DFT results

Q: What does r2SCAN meta-GGA give for erbium(III) hydroxide [P63/m]?
A: The volume is 8.3 Å^3/atom.
Experiment gives it a volume of 8.50 Å³/atom (diffraction).

Task: estimate the r2SCAN meta-GGA result for barium manganese phosphide (BaMn2P2) [I4/mmm].
Answer: density 4.82 g/cm³ and cohesion energy 4.10 eV atom⁻¹

Task: estimate the r2SCAN meta-GGA result for silver ruthenium tantalum oxide (Ag2RuTaO6) [R-3].
Answer: density 8.48 g/cm³, cohesion energy 5.18 eV atom⁻¹ and DOS at E_F 0.066 per eV per atom

Task: estimate the r2SCAN+rVV10 result for mercury(II) bromide iodide [P212121].
Answer: ΔE_f -0.42 eV atom⁻¹

Task: estimate the r2SCAN+rVV10 result for barium iridium oxide (Ba2IrO5) [P4/mmm].
Answer: ΔE_f -2.04 eV atom⁻¹

Task: estimate the r2SCAN+rVV10 result for Ta3Co2Si2Te2 [R3m] (remark: the magnetic order is undecided).
Answer: magnetic moment 0.06 μ_B/atom

Task: estimate the DFT (PBE) result for La4Co3O10 [I4/mmm].
Answer: magnetic moment 0.00 μ_B/atom

Task: estimate the HSE06 hybrid DFT result for cesium iron fluoride (CsFe2F6) [Imma].
Answer: magnetic moment 0.00 μ_B/atom

Q: What does HSEsol give for WICl3 [Immm]?
A: The ΔE_f is -0.72 eV atom⁻¹.

Task: estimate the r2SCAN meta-GGA result for aluminum trifluoride [Fd-3m].
Answer: magnetic moment 0.00 μ_B/atom

Q: What does r2SCAN meta-GGA give for rubidium beryllium hydride (RbBe3H7) [C2]?
A: The theoretical band gap is 5.01 eV.

Task: estimate the r2SCAN+rVV10 result for chromium(III) iodide [R-3].
Answer: magnetic moment 0.75 μ_B/atom
In the lab, it shows a saturation moment per atom of 0.775 μB (BiI3 type).

Task: estimate the r2SCAN+rVV10 result for GaSiBr3 [P21/m].
Answer: ΔE_f -0.68 eV atom⁻¹

Task: estimate the DFT (PBE) result for scandium magnesium nitride (Sc3MgN) [Pm-3m].
Answer: magnetic moment 0.00 μ_B/atom

Task: estimate the r2SCAN meta-GGA result for europium titanium tungsten oxide (Eu2TiWO6) [Fm-3m].
Answer: volume 12.2 Å^3/atom

Q: What does r2SCAN+U give for actinium nickel manganese oxide (Ac2NiMnO6) [I4/m]?
A: The energy relative to competing phases is -48 meV per atom.

Task: estimate the r2SCAN meta-GGA result for sodium manganese sulfide (Na3Mn2S4) [C2].
Answer: ΔE_f -1.11 eV atom⁻¹

Task: estimate the DFT (PBE) result for LiMg5Sn3 [Imm2].
Answer: volume 26.1 Å^3/atom

Task: estimate the HSE06 hybrid DFT result for CsFeO2 [Ima2].
Answer: Heyd–Scuseria–Ernzerhof (HSE06) energy gap E_g 4.81 eV

Task: estimate the r2SCAN+rVV10 result for rubidium barium tantalum oxide (RbBa2Ta3O10) [P4/mmm].
Answer: shear modulus μ 34 GPa and Young's modulus E 91 GPa

Task: estimate the r2SCAN+U result for Na2Mn3(AsO4)3 [C2/c] (element: Na).
Answer: average voltage for full Na extraction 3.68 V

Task: estimate the PBEsol against the same mixture result for rubidium nickel manganese bromide (Rb2NiMnBr6) [Fm-3m] (compare: mixture).
Answer: PBEsol energy relative to the mixture of competing phases 11 meV per atom

Task: estimate the r2SCAN meta-GGA result for intermetallic MgMn6Sn6 [P6/mmm].
Answer: maximum on-site magnetic moment 3.78 μ_B, saturation magnetization 0.00 T, abs((N_↑ − N_↓)/(N_↑ + N_↓)) at E_F 0.0 % and energy of the lowest non-ferromagnetic order relative to the ferromagnetic state -7 meV per magnetic atom
Experimentally, MgMn6Sn6 (P6/mmm) has an ordered moment of 2.32 μB (powder, for Mn, 2 K, neutron diffraction).

Q: What does r2SCAN+rVV10 give for RbFeSBr2 [Immm]?
A: The magnetic moment is 0.00 μ_B/atom.